tetragonal AlAg₂Li (P4/mmm, #123) by DFT-PBE (remark: without LO-TO splitting) → maximum zone-center phonon frequency (no LO-TO splitting) 353 cm^-1
MgO2 (Fm-3m) by PET-OMat-S (machine-learned potential) → volume per atom 10.6 A^3/atom
InGa3P4 (R3m), +2.4% biaxial strain in the (11-20) plane, other dimensions held by PET-OMAD-S (machine-learned potential) → strain energy 13.00 meV per atom, average in-plane normal stress (+ tensile, − compressive) 3.887 GPa
monoclinic PbGeCO₆ (P2, #3), at 5 gigapascals by DFT-PBE → largest C–ligand distance in the first coordination shell 1.395 Å, volume change -7.610 %
monoclinic Cr₃Ti₃S (Cm, #8), +0.8% biaxial strain parallel to (010) by DFT (LDA) → a-axis length 4.883 Å, lattice parameter b 7.577 Å, lattice parameter c 5.034 Å, mass per unit volume 5.922 g/cm3, average nearest-neighbour interatomic distance 2.283 Å, shortest Ti–neighbor distance in the first coordination shell 2.373 Å
alpha-germanium telluride (R3m, #160), -1.6% biaxial strain parallel to (0001) by DFT-PBE → volume per atom 27.5 A^3/atom; vs experiment: unstrained GeTe (Fm-3m): volume 27.27 Å³/atom (diffraction)
cubic Zn₂Zr (Fd3̄m, #227), using the ZrFe₂ cell parameters by DFT-PBE → average nearest-neighbour interatomic distance 2.627 Å, average nearest-neighbor distance at the 6-coordinate Zn site 2.484 Å
rhombohedral ordered AgTa₀.₅Nb₀.₅O₃ (R3, #146), -1% biaxial strain parallel to (0001) by DFT-PBEsol → hole conductivity effective mass (directional harmonic mean) 1.555 m_e, strain energy 1.993 meV per atom, average in-plane normal stress (+ tensile, − compressive) -2.504 GPa
chalcopyrite beryllium silicon nitride, under uniaxial strain of +1.6% in the [001] direction by DFT-PBE → m_e* 0.38 m_e
trigonal PrAgH₂ (P3̄m1, #164), at 1.5 gigapascals by rev-vdW-DF2+U → net magnetic moment μ 0.51 Bohr magnetons per atom
hexagonal VScPSb (P6₃mc, #186), at 15 gigapascals by DFT-PBE (remark: doubtful) → density of states within about 0.2 eV of the Fermi energy 0.254 states/eV per atom
orthorhombic Mo₆BC₃ (Amm2, #38) by DFT-r2SCAN → mass per unit volume 9.313 g/cm3, average nearest-neighbour interatomic distance 2.264 Å, a-axis length 2.979 Å, lattice parameter b 8.721 Å, lattice parameter c 8.544 Å, mean radius of the first coordination shell around the molybdenum site 2.498 Å
monoclinic SnZrS₄ (P2/m, #10) by PET-OMAD-S+D3(BJ) (machine-learned potential) → volume per atom 20.9 A^3/atom
MgZnGe2O6 (R3), +0.8% uniaxial strain along [0001] by DFT-PBEsol → average Poisson strain -0.137 %
orthorhombic ordered Hf₀.₂₅Ti₀.₇₅Si₂ (C222, #21), -1% biaxial strain parallel to (001) by SevenNet-l3i5 (machine-learned potential) → volume per atom 14.5 A^3/atom
trigonal ScGe₂SbS₅ (P3m1, #156) by SCAN (remark: doubtful) → m_e* 0.84 m_e
orthorhombic ordered GaP₀.₄As₀.₄Sb₀.₂ (Imm2, #44) by DFT-PBEsol → ΔH_f -0.27 eV/atom
cubic antiperovskite PbCa₃O by DFT-PBEsol → G_VRH 47.75 GPa, VRH-averaged elastic modulus E 112.0 GPa, elastic stiffness c11 112.0 GPa, elastic stiffness c12 29.61 GPa, elastic stiffness c44 52.69 GPa
SnC4 (R3m) by PET-OMat-S (machine-learned potential) → bulk modulus B_0 200 GPa
PdCo2 (P-3m1) by DFT-PBEsol → mass per unit volume 10.35 g/cm3, average nearest-neighbour interatomic distance 2.458 Å, a-axis length 2.587 Å, lattice parameter c 6.205 Å, average nearest-neighbor distance at the 12-coordinate Co site 2.550 Å
tetragonal ordered Hf₀.₅Zr₀.₂₅Ti₀.₂₅O₂ (P4̄2m, #111), under uniaxial strain of -3% in the [110] direction by DFT-PBEsol → a-axis length 5.006 Å, lattice parameter c 5.062 Å, mass per unit volume 8.178 g/cm3, average nearest-neighbour interatomic distance 1.980 Å, shortest Hf–neighbor distance in the first coordination shell 2.041 Å, largest Hf–ligand distance in the first coordination shell 2.363 Å
cubic barium nickel tungstate (Fm3̄m, #225), shear strain of +4.5% between the [110] and [001] directions by DFT-PBEsol → maximum local spin moment 1.590 Bohr magnetons, strain energy 7.080 meV per atom, stress in shear 3.904 GPa; vs experiment: unstrained Ba2NiWO6 (perovskite, Fm-3m): ordered moment 2.3 μB (for Ni, neutron diffraction)
NbSiC2 (P3m1) by DFT-PBEsol (remark: doubtful: it includes the strain energy of another functional's geometry) → ΔH_f 0.13 eV/atom
AlB2-type lutetium diboride, -1.5% biaxial strain parallel to (0001) by DFT-r2SCAN → strain along the (0001) plane normal 0.621 %